crystal, space group, case, theory, remark, result, observed
orthorhombic Si2GeC, Ama2, -, GGA-PBE, -, cell volume per atom 15.7 Å³/atom, -
Nb, -, "(111) slab, 8.6 Å thick layer", LDA, doubtful: it includes the strain energy of another functional's geometry, E_surf 2.67 J/m^2, "Nb (Im-3m): mean surface energy 2.1 J/m² (high temperature, near melting point)"
hexagonal WMoSe4, P-6m2, at a (0001) biaxial strain of -1.2%, HSE03, -, calculated widest gap in the density of states around EF 1.146 eV; calculated energy of the lowest unoccupied state relative to the highest occupied state 1.146 eV, "Mo0.5W0.5Se2 (monolayer, P63/mmc): optical gap 1.57 eV (monolayer, 300 K, photoluminescence)"
tetragonal HfZrSi2O8, I-4, -, GGA-PBE, -, lattice parameter along the a axis 4.771 angstrom; cell parameter along the c axis 10.58 angstrom, -
trigonal NbTiN2, P-3m1, -, AM05, doubtful: it includes the strain energy of another functional's geometry, formation energy -1.53 eV atom⁻¹, -
MoS2, -, "point defect I_{S} in a sheet, 12.5% I substitution", r²SCAN, -, geometric thickness (center to center of the outermost atoms) 3.675 angstrom; ⟨d⟩ from the doped site to its 3 NNs 2.860 angstrom; relative change in area per atom 2.849 %, -
trigonal Sn3Se2Te, P-3m1, "(11-20) slab, 4.4 Å thick layer", r²SCAN, -, mean nearest-neighbour distance 2.785 angstrom; film thickness t from the outermost nuclear positions 2.245 angstrom; shortest interatomic distance d_min 2.746 angstrom, -
LaTiSi2, Pmn21, -, PET-OMat-S (machine-learned potential), -, cell volume per atom 19.7 Å³/atom, -
orthorhombic TaPt3, Pmmn, "(100) slab, 6.8 Å thick layer", GGA-PBEsol, -, E_surf 2.12 J/m^2, -
monoclinic Mo3ReS8, Cm, "freestanding sheet, 1 ML", LDA, -, mean density of states in a window of roughly ±0.2 eV centred on EF 0.277 states/eV per atom, -
orthorhombic InS, Pnnm, "(010) surface, 10.7 Å film", GGA-PBEsol, -, mean nearest-neighbour distance 2.569 angstrom; film thickness t from the outermost nuclear positions 7.980 angstrom; shortest interatomic distance d_min 2.528 angstrom, -
orthorhombic RuPtO4, Cmmm, "point defect V_{Pt}[0], periodic cell with 24 atoms", GGA-PBEsol, -, mean outward NN displacement Δr around the defect 0.093 angstrom; displacement d_max of the most displaced host atom 0.113 angstrom, -